Calculations on La₇Rh₃ (P6₃mc) with PBE yield a volume per atom of 29.6 Å3/atom. With PBE, we obtain for ordered PbHf₀.₅Ti₀.₅O₃ (Amm2) a crystal density of 8.793 g/cm³, an average nearest-neighbor distance of 2.046 Å, a unit-cell edge length a of 4.045 Å, a lattice constant b of 8.042 Å, a unit cell dimension c of 8.555 Å and a mean distance d_avg of the 5 nearest atoms from the Hf site of 2.053 Å. With PBEsol, we obtain for La₄PdGe₈ (Pmm2) (at 5 GPa) a volume per atom of 21.7 Å3/atom. With PBE, we obtain for HfZrGeSiO8 (I-4) (-2.4% uniaxial strain along [001]) a volume per atom of 10.2 Å3/atom. Calculations on HfTi₂WO₈ (Imm2) with r²SCAN+rVV10 (remark: doubtful: it includes the strain energy of another functional's geometry) yield a ΔEf of -3.17 eV/atom. With GW (G0W0@PBE), we obtain for 4H-SiC (P6₃mc) (+2.4% uniaxial strain along [1-100]) a calculated band-gap energy of 2.91 eV. As measured, unstrained SiC (4H, P63mc) has a band gap of 3.2 eV (indirect). With PBE+D3(BJ), we obtain for ordered GaTe₀.₅Se₀.₅ (P3̄m1) (+0.75% uniaxial strain along [1-100]) an average Poisson strain of -0.169 %. Calculations on ordered CsPbBr₁.₅I₁.₅ (Pmmm) with PBEsol yield a calculated band-gap energy of 1.11 eV. When CsPbBr1.5I1.5 (alloy, Pnma) is measured, the band gap is 2.17 eV (film, 295 K, optical absorption).